## CoPtO2 delafossite, uniaxial [11-20] strain of -4.5%
DFT (r2SCAN) results
volume per atom: 10.0 Å³/atom

## hexagonal GaCuSe2 (space group P63/mmc), biaxially strained by -1.5% in the (0001) plane
DFT (PBE) results
remark: doubtful
N(E) within ~0.2 eV of EF: 0.059 states/eV per atom

## B2 CuSc
DFT (r2SCAN) results
C44: 51.29 GPa
Hill-averaged Poisson ratio: 0.302
polycrystalline longitudinal sound velocity: 5.394 km s⁻¹
aggregate shear-wave velocity VS: 2.872 km s⁻¹
Debye temperature ΘD from the average sound velocity: 372.1 K

## RhAl5 (space group Amm2)
MACE-MPA-0 (machine-learned potential) results
volume per atom: 15.0 Å³/atom

## wurtzite HgTe (space group P63mc)
DFT (PBEsol) results
volume per atom: 35.6 Å³/atom
measured: HgTe (F-43m): volume = 34.01 Å³/atom (diffraction)

## trigonal SnSi5 (space group P3m1)
DFT (r2SCAN) results
lowest optical-branch frequency at the BZ center (negative for an imaginary mode): 71.62 1/cm

## rhombohedral NiFe5 (space group R-3m), biaxially strained by +0.8% in the (11-20) plane
MEAM (force field) results
strain energy: 0.677 meV/atom
⟨σ∥⟩ (tension positive): 0.944 GPa

## monoclinic NiCo2Li3O6 (space group C2/m)
PET-OMat-S (machine-learned potential) results
remark: without LO-TO splitting
highest-frequency Γ mode without LO–TO splitting: 554 1/cm